First-principles data

[SevenNet-l3i5 (machine-learned potential)] Li2NF [P-6m2, #187], pressure: 15 GPa (remark: doubtful: it relaxed to a cell whose proportions differ from the given one's by over 8%): volume = 8.1 Å³ per atom
[PBEsol] BaSrZr2O6 [P4/mmm, #123]: volume = 14.4 Å³ per atom
[revTPSS] TiZrCN [P4/mmm], -1.5% uniaxial strain along [100]: volume = 11.2 Å³ per atom
[MACE-MPA-0 (machine-learned potential)] NbMoN2 [P-6m2, #187], pressure: 10 GPa: volume = 10.2 Å³ per atom
[CHGNet 0.3.0 (machine-learned potential)] Sr2ZrNbO6 [I4/m, #87], -1.2% biaxial strain parallel to (100): volume = 13.8 Å³ per atom
[r2SCAN] TaV2CN2 [Amm2]: volume = 9.6 Å³ per atom
[PBE] iron diantimonide (FeSb2) [Pnnm, #58]: volume = 20.6 Å³ per atom [experimental value: volume = 20.32 Å³/atom (diffraction)]
[WC] Rb2Co3S4 [Fmmm]: volume = 21.2 Å³ per atom
[MACE-MPA-0 (machine-learned potential)] Na3As-type rubidium antimonide, -3% [1-100] uniaxial strain: volume = 49.8 Å³ per atom
[MACE-MPA-0 (machine-learned potential)] In2GaN3 [P3m1]: volume = 14.7 Å³ per atom
[r2SCAN] LaPb2NbO6 [Pmm2, #25]: volume = 17.5 Å³ per atom
[PBE] PbGe3Si2N8 [Pm, #6], -1.2% [010] uniaxial strain: volume = 12.7 Å³ per atom
[PBEsol] HgIn [R-3m], -2.4% biaxial strain in the (0001) plane: volume = 23.8 Å³ per atom [experimental value: unstrained HgIn (R-3m): volume = 24.25 Å³/atom (diffraction)]
[MACE-MPA-0+D3(BJ) (machine-learned potential)] CdZnSn2O6 [R3, #146], -2.25% biaxial strain parallel to (10-10): volume = 12.1 Å³ per atom
[PBE] iron (Fe) [Fm-3m, #225], +1.6% biaxial strain parallel to (001) (remark: doubtful): volume = 10.6 Å³ per atom [experimental value: unstrained Fe (Im-3m): volume = 11.84 Å³/atom (diffraction)]
[PW91] Ga7P3Sb4 [R3m]: volume = 26.4 Å³ per atom